Simulation summary

DFT-PBE gives Al2GaPAs2 (P3m1) a lattice parameter along the a axis of 4.002 angstrom, a unit-cell parameter c of 9.801 angstrom, a ρ of 3.719 g/cc, an average nearest-neighbour interatomic distance of 2.429 angstrom, a smallest first-neighbour distance of arsenic of 2.460 angstrom and a longest As bond length in the first coordination shell of 2.488 angstrom.

HSE06@PBE gives Ga3PO7 (R3m) (+3% biaxial strain in the (0001) plane, other dimensions held) a calculated lowest direct band-gap energy E_dir of 4.214 eV.

DFT-PBEsol predicts that NbO (Pm-3m) (+1% biaxial strain in the (001) plane) has a volume of 12.5 Å^3/atom. When unstrained NbO (Pm-3m) is measured, the volume is 12.44 Å³/atom (diffraction).

DFT-PBEsol gives AlTa3C2 MAX phase (+1% biaxial strain parallel to (0001)) a lattice parameter along the a axis of 3.108 angstrom, a unit-cell parameter c of 18.99 angstrom, a ρ of 12.41 g/cc, an average nearest-neighbour interatomic distance of 2.298 angstrom, a smallest first-neighbour distance of aluminum of 2.844 angstrom and a longest Al bond length in the first coordination shell of 3.108 angstrom. Experiment gives unstrained AlTa3C2 (MAX phase, P63/mmc) a = 3.09, c = 19.15 Å. Experiment gives unstrained AlTa3C2 (P63/mmc) a density of 12.2 g/cm³ (theoretical density from lattice parameters).

PET-OMat-S (machine-learned potential) predicts that CoNiGe2 (Pmc21) has a formation energy per atom of -0.26 eV atom⁻¹.

DFT (LDA) gives SiC (P6_3/mmc) an average electron effective mass of 0.17 m_0. When SiC (phase not stated) is measured, the electron mass is 0.6 m_e.

LAK predicts that fluorite TiO2 (Fm-3m) has a calculated band gap of 1.65 eV. As measured, TiO2 (phase not stated) has a band gap of 3.0 eV (bulk).

DFT (LDA) predicts that ordered Sn0.75Si0.25O2 (Cmmm) (P = 15 GPa) has an average electron effective mass of 0.26 m_0.